formula & space group & case & method & volume [Å³/atom] & experimental value \\
\hline
InScN2 & P-4m2 & - & PBEsol & 14.8 & - \\
rutile TiO2 & - & - & vdW-DF-cx & 10.4 & volume = 10.39 Å³/atom (300 K, diffraction) \\
Ga3AlAs4 & Pmm2 & - & GFN1-xTB (tight binding) & 23.4 & - \\
CoNiAl2 & P4/mmm & - & EAM (force field) & 13.2 & - \\
Nb4CP3 & Pmmm & at 20 GPa & PET-MAD-S 1.6 (machine-learned potential) & 13.8 & - \\
hcp Zn & - & - & r2SCAN & 14.1 & volume = 15.21 Å³/atom (diffraction) \\
Sr2SnRuO6 & I4/m & - & LDA & 12.4 & - \\
Al4As3P & P-43m & - & GFN1-xTB (tight binding) & 21.5 & - \\
Ni2GeSi & Pmm2 & - & PBEsol & 12.1 & - \\
A-type Y2O3 & P-3m1 & - & PBEsol & 13.3 & Y2O3 (Ia-3): volume = 14.90 Å³/atom (295 K, diffraction) \\
Nb3C2 & P63/mmc & - & PET-MAD-S 1.6 (machine-learned potential) & 13.5 & - \\
KCrS2 & R-3m & spins alternating (0001) planes & r2SCAN & 20.4 & KCrS2 (R-3m): volume = 19.99 Å³/atom (diffraction) \\
AuHg3 & Pm-3m & - & PBEsol & 20.7 & - \\
WSeTe & P63mc & - & r²SCAN+D3(BJ) & 22.8 & - \\
AgBiSe2 & P4/mmm & - & PBEsol & 24.1 & AgBiSe2 (R-3m): volume = 24.77 Å³/atom (diffraction) \\
HfZrGe2O8 & I-4m2 & - & SevenNet-l3i5 (machine-learned potential) & 12.0 & - \\
Au3Cu3Sn2 & Amm2 & -1.5% uniaxial strain along [010] & PBEsol & 16.5 & - \\
YSb2 & P6/mmm & - & vdW-DF2 & 31.0 & - \\
rhombohedral graphite (C) & R-3m & - & rev-vdW-DF2 & 8.7 & volume = 8.74 Å³/atom (diffraction) \\
ZnTe & F-43m & - & bond-order (force field) & 27.4 & volume = 28.22 Å³/atom (diffraction) \\
NbMoCo6 & P-6m2 & -1.5% uniaxial strain along [0001] & PET-OMat-S (machine-learned potential) & 11.7 & - \\
ThCr2Si2-type BaRh2As2 & - & +1% uniaxial strain along [100] & PET-MAD-S 1.6 (machine-learned potential) & 21.6 & - \\
EuFe2PAs & I4mm & -0.8% uniaxial strain along [100] & SevenNet-0 (machine-learned potential) & 16.2 & - \\
HfSi3O8 & P3m1 & - & r2SCAN & 19.6 & - \\
Sc2Ge2S5 & P-3m1 & - & rev-vdW-DF2 & 20.7 & - \\
hexagonal LaCl3 & P63/m & - & PET-OMat-S (machine-learned potential) & 27.3 & - \\
InGa2P3 & P3m1 & - & GFN1-xTB (tight binding) & 23.5 & - \\
SnSi2Ge3 & Cm & - & PBEsol & 23.7 & - \\
cubic ZrAl3 & - & - & vdW-DF-cx & 17.0 & ZrAl3 (I4/mmm): volume = 17.26 Å³/atom (diffraction) \\
HfRuSe4 & P4/mmm & - & PW91 & 21.0 & - \\
Ga6AlN7 & C2/m & - & SevenNet-l3i5 (machine-learned potential) & 9.6 & - \\
InGa2AsSb2 & Cm & - & PBEsol & 28.4 & - \\